First-principles data

[MACE-MPA-0 (machine-learned potential)] half-Heusler LaPtBi [F-43m]: mean atomic volume = 28 Å³/atom
[GGA-PBE] CaCoSO [Cmcm, No. 63]: D(E) averaged from about 0.2 eV below to about 0.2 eV above E_F = 0.579 states/eV per atom, largest single-site spin moment (m_max) = 2.125 μ_B; vs experiment: CaCoSO (P63mc): ordered moment 2.72 μB (for Co, 8 K, neutron powder diffraction)
[WC] Li4Au2GaPb [R3m, No. 160]: D(E) averaged from about 0.2 eV below to about 0.2 eV above E_F = 0.292 states/eV per atom
[MACE-MPA-0 (machine-learned potential)] calcite-type ZnCO3, +0.75% biaxial strain in the (0001) plane: strain energy per atom = 0.871 meV/atom, mean in-plane stress σ_∥ (positive = tensile) = 1.870 GPa
[GGA-PBE] TaNbB2 [Pm]: D(E) averaged from about 0.4 eV below to about 0.4 eV above E_F = 0.216 states/eV per atom
[rev-vdW-DF2] SnPtTe4 [P2/m, No. 10]: mean atomic volume = 28 Å³/atom
[GFN1-xTB (tight binding)] 24R-SiC, -3% biaxial strain in the (0001) plane: hole eff. mass (directional harmonic avg.) = 1.079 m_e; vs experiment: unstrained SiC (4H, P63mc): hole mass 1 m_e (300 K)
[HSE06@PBE] InB3N4 [C2/m]: calculated energy gap = 1.3 eV
[HSE06@PBE] GeH2 [P2_12_12_1, No. 19]: calculated energy gap = 1.6 eV
[revPBE] Ag2Ta2P3Cl3 [Amm2] (remark: doubtful: it includes the strain energy of another functional's geometry): ΔH_f = -0.3 eV per atom
[GGA-PBEsol] WMoTe4, freestanding sheet: calculated energy gap = 1.1 eV
[DFT-LDA] InS [P6_3/mmc, No. 194], on the lattice of InSe: elastic stiffness c11 = 60.16 GPa, elastic stiffness c12 = 12.31 GPa, elastic stiffness c13 = 0.65 GPa, elastic stiffness c33 = -0.72 GPa, elastic stiffness c44 = 4.67 GPa
[GGA-PBE] Bi4O4SeTe [C2/m] (remark: without LO-TO splitting): highest-frequency Γ mode without LO–TO splitting = 400 cm^-1
[r2SCAN meta-GGA] TaWMo2P4 [Pmm2, No. 25]: ΔH_f = -0.7 eV per atom
[GGA-PBE] MnFePd6 [P4/mmm], on the lattice of MnFeNi6: magnetic moment = 1.0 Bohr magnetons per atom
[PET-OMAD-S (machine-learned potential)] Hf5SiN8 [F-43m, No. 216]: longitudinal wave velocity of the polycrystalline aggregate = 6.063 km/s, polycrystalline transverse sound velocity = 3.251 km/s, θ_D from the mean sound velocity = 469.6 K
[GGA-PBE] TiSn3O8 [P2, No. 3] (remark: doubtful): hole eff. mass (directional harmonic avg.) = 3.891 m_e
[PET-OMat-S (machine-learned potential)] KPd2As2 [P4/mmm, No. 123]: elastic stiffness c44 = 32.42 GPa, Voigt-Reuss-Hill Poisson ratio ν_VRH = 0.287, longitudinal wave velocity of the polycrystalline aggregate = 3.902 km/s, polycrystalline transverse sound velocity = 2.134 km/s, θ_D from the mean sound velocity = 258.3 K
[GGA-PBEsol] Zr4Nb2C3N3 [P3m1, No. 156]: ΔH_f = -1.3 eV per atom
[GGA-PBEsol] Ge3SiO8 [Cmmm, No. 65]: calculated energy gap = 2.2 eV
[GGA-PBE] NiO [P4_2/mmc, No. 131], -1% uniaxial strain along [100]: lowest optical-branch frequency at the BZ center (negative for an imaginary mode) = 208.9 cm^-1
[GGA-PBEsol] FeCo6Ni [Pm, No. 6]: volumetric mass density = 9.273 g cm⁻³, average nearest-neighbor distance = 2.439 Å, unit-cell edge length a = 4.260 Å, b = 2.451 Å, c lattice constant = 8.150 Å, conventional-cell β = 99.94 °
[r2SCAN meta-GGA] Sn [Imma, No. 74], -4.5% biaxial strain in the (001) plane: calculated energy gap = 0.0 eV; vs experiment: unstrained Sn (α (gray tin)): band gap 0.0 eV
[MACE-MPA-0 (machine-learned potential)] LaYTa2O8 [P2, No. 3], +4.5% shear strain between [010] and [100]: strain energy per atom = 4.818 meV/atom, shearing stress (τ) = 2.528 GPa